Crystal; Symmetry; System; measured; Theory; Volume [Å³ per atom]
ZrAg5Sn2; Pmm2, No. 25; -; -; vdW-DF-C09; 19.0
hcp Mo; -; -; Mo (Im-3m): volume 15.58 Å³/atom (diffraction); AM05; 15.6
ordered GaP0.5As0.5; Pmn21, No. 31; -; -; GFN1-xTB (tight binding); 23.2
KNaI2; R-3m; -3% biaxial strain in the (0001) plane; -; PBEsol; 36.4
Mn3Co3Ga2N2; Pmmm, No. 47; -; -; PBEsol; 10.1
CuAlO2; P4/mmm, No. 123; -; CuAlO2 (R-3m): volume 10.04 Å³/atom (diffraction); PBE+D3(BJ); 10.5
CuAu-I-type GaAs0.5Sb0.5; -; +1% (001) biaxial strain; -; PBEsol; 26.0
SnCdSe2; P-6m2, No. 187; -; -; rev-vdW-DF2; 33.4
ordered NiGe0.5Si0.5; Pmm2, No. 25; +1% [100] uniaxial strain; -; PET-OMat-S (machine-learned potential); 12.4
W2Mo2S3Se5; Pm, No. 6; -; -; MACE-MPA-0+D3(BJ) (machine-learned potential); 19.6
AlAsO4; I-4, No. 82; -3% [001] uniaxial strain; unstrained AlAsO4 (P3121): volume 13.66 Å³/atom (diffraction); PBEsol; 16.4
TaNb2W4Al; P4/mmm, No. 123; +1.2% (110) biaxial strain; -; PBE; 17.0
ilmenite-type ZnSnO3; R-3; -; -; rev-vdW-DF2; 11.7
CdZn5S6; P3m1; +3% biaxial strain in the (0001) plane; -; PET-OMat-S (machine-learned potential); 22.0
Al3PAs2; Cmc21; +1.5% uniaxial strain along [010]; -; PBEsol; 22.2
MgZnGa4O8; F-43m; +1.2% biaxial strain in the (110) plane; -; GFN1-xTB (tight binding); 11.5
CdGeNAs; P3m1, No. 156; -; -; PBEsol; 19.4
LaZn2; Imma, No. 74; +0.8% (001) biaxial strain; unstrained LaZn2 (Imma): volume 23.00 Å³/atom (diffraction); r²SCAN; 22.2
tetragonal YOCl; P4/nmm, No. 129; +1.5% (001) biaxial strain; unstrained YOCl (P4/nmm): volume 16.75 Å³/atom (diffraction); MACE-MPA-0 (machine-learned potential); 17.1
ordered Ge0.75Si0.25; P63mc, No. 186; -; -; PET-OMat-S (machine-learned potential); 22.9
famatinite Cu3SbS4; -; +3% (100) biaxial strain; unstrained Cu3SbS4 (I-42m): volume 19.49 Å³/atom (diffraction); LDA; 19.0
SnO2; C2; -; SnO2 (P42/mnm): volume 11.92 Å³/atom (diffraction); CHGNet 0.3.0 (machine-learned potential); 27.2
GeSb2S2Te2; Imm2, No. 44; -; -; PET-OMat-S (machine-learned potential); 29.2
FeNiB; Ima2, No. 46; -2.4% [010] uniaxial strain; -; PET-OMat-S (machine-learned potential); 8.8